{"compound": "orthorhombic NbPSe", "space_group": "Immm, no. 71", "system": "+3% uniaxial strain along [010]", "method": "r2SCAN", "electronic density of states near the Fermi level (within about 0.2 eV) [states/eV per atom]": 0.449}
{"compound": "Th2S3-type titanium(III) oxide", "system": "+1% biaxial strain in the (001) plane", "method": "PBE", "lattice parameter a [Å]": 7.957, "b-axis length [Å]": 2.881, "lattice parameter c [Å]": 8.133, "volumetric mass density [g/cc]": 5.120, "average distance from each atom to its closest neighbor [Å]": 2.050, "minimum distance from O to its nearest neighbors [Å]": 2.005, "lab value": "Ti2O3 (Pnma): a = 7.824, b = 2.85, c = 8.121 Å (powder, synchrotron X-ray diffraction, on the paper's own axes); unstrained Ti2O3 (corundum type, R-3c): density = 4486 kg/m³"}
{"compound": "B2 AuZn", "space_group": "Pm3̄m, no. 221", "system": "-2% biaxial strain in the (001) plane", "method": "PET-MAD-S 1.6 (machine-learned potential)", "wavenumber of the lowest-lying optical phonon at the Brillouin zone centre (negative if imaginary) [cm⁻¹]": 128.6}
{"compound": "rhombohedral silver orthoborate (Ag₃BO₃)", "space_group": "R32, no. 155", "system": "+2.4% uniaxial strain along [0001], other dimensions held", "method": "r2SCAN", "computed bandgap energy [eV]": 0.00}